First-principles data

Formula	Space group	Case	Theory	Remark	Result	lab value
O3-CoNaO2	R-3m, No. 166	V_O (q = 0) defect, 28-atom cell	PBEsol	-	theoretical widest gap near the Fermi level 0.813 eV; theoretical gap between filled and empty levels 0.813 eV	-
orthorhombic NiSiTi	-	(001) facet, 10.5 Å film	PBE	-	density of states within about 0.2 eV of the Fermi level 0.833 states/eV per atom	-
NbSSe	R3m, No. 160	P_S defect, 25% P	GFN1-xTB (tight binding)	doubtful: it relaxed to a cell whose proportions differ from the given one's by over 8%	density of states within about 0.4 eV of the Fermi level 0.935 states/eV per atom	-
B1 SbY	-	(001) facet, 9.2 Å film	PBE	-	density of states within about 0.2 eV of the Fermi level 0.129 states/eV per atom	-
ThCr2Si2-type As2BaFe2	-	(100) facet, 5.9 Å film	RPBE	doubtful	work function 3.1 eV	As2BaFe2 (122-type iron arsenide, I4/mmm): work function 1.8 eV ((001) face, photoemission spectroscopy)
tetragonal rutile O2V	-	(100) facet, 9.1 Å film	PBEsol	-	surface energy 0.7 J/m²	-
Li4ZrTiO6	C2	-	PBEsol	-	transverse speed of sound in a polycrystal 4.449 km/s; elastic Debye temperature 699.8 K	-
Mg2O3Zn	C2/m, No. 12	(001) facet, 5.7 Å film	PBEsol	-	electron affinity 3.8 eV	-
ordered Hf0.25Ti0.75O2	I-42m, No. 121	-	PBEsol	-	mean electronic relative permittivity 7.071; long-wavelength refractive index (mean over directions) 2.659; birefringence (extraordinary less ordinary index) -0.341	-
ordered PbZr0.5Ti0.5O3	Pm, No. 6	Ti_i (q = 0) defect, 30-atom cell	AM05	-	theoretical widest gap near the Fermi level 1.648 eV; theoretical gap between filled and empty levels 0.271 eV	-
Al2GaO6Sc	R3, No. 146	Al_Ga (q = 0) defect, 40-atom cell	PBEsol	-	mean outward shift of the defect site's first shell of neighbours -0.057 Å; largest shift of a host atom 0.069 Å	-
ordered Ag5PS4I1.5Cl0.5	Cm, No. 8	-	WC	doubtful	hole mass (harmonic mean over directions) 1.690 m_e	-
ordered In0.6Al0.4P0.6As0.4	R3m, No. 160	(11-20) facet, 6.2 Å film	PET-OMat-S (machine-learned potential)	-	surface energy 0.6 J/m²	-
PbSe2Ta	P-6m2, No. 187	-	LDA	doubtful	density of states within about 0.2 eV of the Fermi level 0.364 states/eV per atom	-
Au3Pd2	C2/m, No. 12	-	PET-OMat-S (machine-learned potential)	-	bulk modulus 150 GPa	-
EuGdO2	R3m, No. 160	(11-20) facet, 3.8 Å film	PBE	-	surface energy 0.5 J/m²	-
CoFe	Pm-3m, No. 221	(110) facet, 6.0 Å film	LDA	-	work function 4.9 eV	-
orthorhombic CMo2	-	(010) facet, 6.1 Å film	PET-MAD-S 1.6 (machine-learned potential)	-	surface energy 3.1 J/m²	-
ordered KCl0.5Br0.5	R-3m, No. 166	(11-20) facet, 4.5 Å film	HSE06@PBE	-	theoretical smallest direct gap 5.385 eV	-
WGeSi	-	(110) film, about 14 Å thick, with Sn for the outermost Ge	PBEsol	-	theoretical band gap 0.0 eV	-
Cd2SeTe	P3m1	-	LDA	-	volume 31 Å³ per atom	-
ReSSe	R3m, No. 160	free-standing 2D crystal, 1 layer	LDA	-	density of states within about 0.2 eV of the Fermi level 0.566 states/eV per atom	-
δ′-NTi2	I41/amd, No. 141	(110) facet, 7.3 Å film	PBE	-	work function 3.3 eV	-
tetradymite-type Sb2SeTe2	R-3m	neutral Te-on-Se antisite, under +2% of biaxial strain in the (0001) plane, 35-atom cell	PBE+D3	-	theoretical gap between filled and empty levels 0.108 eV	-